Computed values

compound, symmetry, case, theory, result, observed
SrSi2, #191, -, DFT (PBEsol), resistivity–mean free path product in the basal plane 8.356 10⁻¹⁶ Ω m²; ρ_0λ along c 25.50 10⁻¹⁶ Ω m², -
AlB2-type YB2, #191, -1.2% biaxial strain in the (0001) plane, DFT (PBE), resistivity–mean free path product in the basal plane 9.968 10⁻¹⁶ Ω m²; ρ_0λ along c 14.05 10⁻¹⁶ Ω m²; elastic strain energy 4.334 meV/atom; direction-averaged in-plane stress σ_ip (positive for tension) -4.746 GPa, -
AlCoPtTi, #99, -, r2SCAN meta-GGA, resistivity–mean free path product in the basal plane 7.524 10⁻¹⁶ Ω m²; ρ_0λ along c 35.16 10⁻¹⁶ Ω m², -
L12 Pt3Y, #221, +1% biaxial strain in the (001) plane, r2SCAN meta-GGA, resistivity–mean free path product in the basal plane 11.07 10⁻¹⁶ Ω m²; ρ_0λ along c 11.05 10⁻¹⁶ Ω m²; elastic strain energy 2.564 meV/atom; direction-averaged in-plane stress σ_ip (positive for tension) 2.368 GPa, -
2H-Ag, -, -, PBE+rVV10L, resistivity–mean free path product in the basal plane 8.248 10⁻¹⁶ Ω m²; ρ_0λ along c 8.936 10⁻¹⁶ Ω m², -
WC-type MoP, -, -, AM05, resistivity–mean free path product in the basal plane 12.45 10⁻¹⁶ Ω m²; ρ_0λ along c 8.923 10⁻¹⁶ Ω m², -
gamma-AlTi, #123, at 4 GPa, vdW-DF-cx, resistivity–mean free path product in the basal plane 7.862 10⁻¹⁶ Ω m²; ρ_0λ along c 10.08 10⁻¹⁶ Ω m², -
fcc Cu, -, +1.5% biaxial strain in the (001) plane, RPBE, resistivity–mean free path product in the basal plane 6.929 10⁻¹⁶ Ω m²; ρ_0λ along c 7.033 10⁻¹⁶ Ω m²; elastic strain energy 0.692 meV/atom; direction-averaged in-plane stress σ_ip (positive for tension) 0.923 GPa, -
InCuPd2, #156, -, r2SCAN meta-GGA, resistivity–mean free path product in the basal plane 9.700 10⁻¹⁶ Ω m²; ρ_0λ along c 16.50 10⁻¹⁶ Ω m², -
Cd2LaGe2, #164, -, r2SCAN meta-GGA, resistivity–mean free path product in the basal plane 16.50 10⁻¹⁶ Ω m²; ρ_0λ along c 15.41 10⁻¹⁶ Ω m²; ν_H 0.328; polycrystalline longitudinal sound velocity 3.771 km/s; polycrystalline shear wave velocity 1.909 km/s; Debye temperature (elastic) 217.8 K, -
NbC, P63/mmc, -, r2SCAN meta-GGA, resistivity–mean free path product in the basal plane 18.04 10⁻¹⁶ Ω m²; ρ_0λ along c 5.282 10⁻¹⁶ Ω m²; ν_H 0.309; polycrystalline longitudinal sound velocity 7.917 km/s; polycrystalline shear wave velocity 4.162 km/s; Debye temperature (elastic) 619.0 K, "NbC (Fm-3m): Poisson's ratio = 0.22 (experiment of Brown et al. 1966); NbC (NaCl type, Fm-3m): Debye temperature = 740 K (from elastic constants)"
Cu2La, #191, at 7.5 GPa, r2SCAN meta-GGA, resistivity–mean free path product in the basal plane 9.435 10⁻¹⁶ Ω m²; ρ_0λ along c 14.31 10⁻¹⁶ Ω m², -
hcp Re, P63/mmc, +2.4% biaxial strain in the (0001) plane, DFT (PBEsol), resistivity–mean free path product in the basal plane 6.753 10⁻¹⁶ Ω m²; ρ_0λ along c 4.777 10⁻¹⁶ Ω m²; elastic strain energy 36.52 meV/atom; direction-averaged in-plane stress σ_ip (positive for tension) 15.93 GPa, -
W2TaC3, P-6m2, -, DFT (PBEsol), resistivity–mean free path product in the basal plane 10.65 10⁻¹⁶ Ω m²; ρ_0λ along c 34.08 10⁻¹⁶ Ω m²; ν_H 0.236; polycrystalline longitudinal sound velocity 6.715 km/s; polycrystalline shear wave velocity 3.946 km/s; Debye temperature (elastic) 592.8 K, -
HfZr2C2N, P3m1, -, r2SCAN meta-GGA, resistivity–mean free path product in the basal plane 13.64 10⁻¹⁶ Ω m²; ρ_0λ along c 27.50 10⁻¹⁶ Ω m²; ν_H 0.195; polycrystalline longitudinal sound velocity 7.503 km/s; polycrystalline shear wave velocity 4.618 km/s; Debye temperature (elastic) 652.1 K, -
bcc Li, -, "-4.5% biaxial strain in the (001) plane, other dimensions held", r2SCAN meta-GGA, resistivity–mean free path product in the basal plane 9.068 10⁻¹⁶ Ω m²; ρ_0λ along c 9.123 10⁻¹⁶ Ω m²; elastic strain energy 7.623 meV/atom; direction-averaged in-plane stress σ_ip (positive for tension) -1.438 GPa, -
RuWTa2, #123, -, DFT (PBEsol), resistivity–mean free path product in the basal plane 15.52 10⁻¹⁶ Ω m²; ρ_0λ along c 16.59 10⁻¹⁶ Ω m²; ν_H 0.324; polycrystalline longitudinal sound velocity 4.973 km/s; polycrystalline shear wave velocity 2.540 km/s; Debye temperature (elastic) 336.2 K, -
delta-TiN, -, +2.4% uniaxial strain along [111], r2SCAN meta-GGA, "resistivity–mean free path product in the basal plane 5.899 10⁻¹⁶ Ω m²; ρ_0λ along c 6.389 10⁻¹⁶ Ω m²; elastic strain energy 7.294 meV/atom; σ (uniaxial, tension positive) 10.41 GPa", -
CuMo, #123, on the lattice of AuCu, r2SCAN meta-GGA, resistivity–mean free path product in the basal plane 6.313 10⁻¹⁶ Ω m²; ρ_0λ along c 12.63 10⁻¹⁶ Ω m², -
tetragonal LaC2, -, +2.4% biaxial strain in the (001) plane, DFT (PBEsol), resistivity–mean free path product in the basal plane 15.08 10⁻¹⁶ Ω m²; ρ_0λ along c 9.620 10⁻¹⁶ Ω m²; elastic strain energy 12.44 meV/atom; direction-averaged in-plane stress σ_ip (positive for tension) 4.764 GPa, -
hexagonal close-packed Os, -, +1.6% biaxial strain in the (0001) plane, DFT (PBE), resistivity–mean free path product in the basal plane 6.779 10⁻¹⁶ Ω m²; ρ_0λ along c 4.456 10⁻¹⁶ Ω m²; elastic strain energy 19.71 meV/atom; direction-averaged in-plane stress σ_ip (positive for tension) 12.80 GPa, -
body-centered cubic V, -, "+1.5% uniaxial strain along [001], other dimensions held", r2SCAN meta-GGA, "resistivity–mean free path product in the basal plane 3.542 10⁻¹⁶ Ω m²; ρ_0λ along c 3.603 10⁻¹⁶ Ω m²; elastic strain energy 2.347 meV/atom; σ (uniaxial, tension positive) 3.921 GPa", -
ZrVWC2, R3m, -, r2SCAN meta-GGA, resistivity–mean free path product in the basal plane 15.75 10⁻¹⁶ Ω m²; ρ_0λ along c 16.02 10⁻¹⁶ Ω m²; ν_H 0.251; polycrystalline longitudinal sound velocity 6.728 km/s; polycrystalline shear wave velocity 3.880 km/s; Debye temperature (elastic) 556.6 K, -
face-centered cubic Au, -, +2% biaxial strain in the (001) plane, r2SCAN meta-GGA, resistivity–mean free path product in the basal plane 8.500 10⁻¹⁶ Ω m²; ρ_0λ along c 8.695 10⁻¹⁶ Ω m²; direction-averaged in-plane stress σ_ip (positive for tension) 0.426 GPa, -